First-principles data

HSE run on CaAuAgGe2 [I-4m2] (remark: without LO-TO splitting) finished: highest Γ-point phonon frequency = 247 cm⁻¹
PBEsol+SOC run on InNbCu4 [F-43m] finished: calculated bandgap energy = 0.0 eV
AM05+SOC run on Ti2Pt3 [C2/m] finished: calculated bandgap energy = 0.0 eV
LDA run on V2Ru2Pt3Au [Fmmm] (remark: doubtful: it includes the strain energy of another functional's geometry) finished: formation energy per atom = -0.2 eV atom⁻¹
r2SCAN+D3(BJ) run on MgPb2I6 [C2/m], -1.5% uniaxial strain along [010] finished: unit cell dimension a = 16.41 Å, lattice parameter b = 4.337 Å, c lattice constant = 10.49 Å, theoretical density = 5.488 g cm⁻³, mean distance to the closest neighbouring atom = 3.067 Å, minimum distance from Mg to its nearest neighbors = 2.941 Å
LDA run on Al2TaNbSe8 [Immm] finished: atomic volume = 22 A^3/atom
PBEsol+D3(BJ) run on beta-gallium monoselenide, at 2 GPa finished: atomic volume = 22 A^3/atom; vs observed: GaSe (P63/mmc) at ambient pressure: volume 24.13 Å³/atom (diffraction)
r²SCAN run on BaAlGaSe4 [Ama2], +1.5% uniaxial strain along [001] finished: strain-induced change in total energy = 1.501 meV atom⁻¹, uniaxial stress (tension positive) = 1.099 GPa
PET-MAD-S 1.6 (machine-learned potential) run on La2Sc2Ge2N [I4/mmm] finished: lowest optical phonon frequency at Γ (imaginary shown as negative) = 82.30 cm⁻¹
GGA-PBEsol run on Ti2Ir [I4/mmm] finished: elastic stiffness constant C13 = 145.1 GPa, elastic stiffness constant C33 = 275.2 GPa, elastic stiffness constant C44 = 129.9 GPa, ν_H = 0.274, aggregate compressional wave velocity V_P = 5.615 km s⁻¹, transverse sound velocity v_t of the polycrystalline aggregate = 3.134 km s⁻¹
GGA-PBEsol run on NbAg4 [I4/m] finished: lowest optical phonon frequency at Γ (imaginary shown as negative) = 118.5 cm⁻¹
EAM (force field) run on A15 Ta3Au, +0.5% uniaxial strain along [001] (remark: without LO-TO splitting) finished: highest Γ-point phonon frequency = 197 cm⁻¹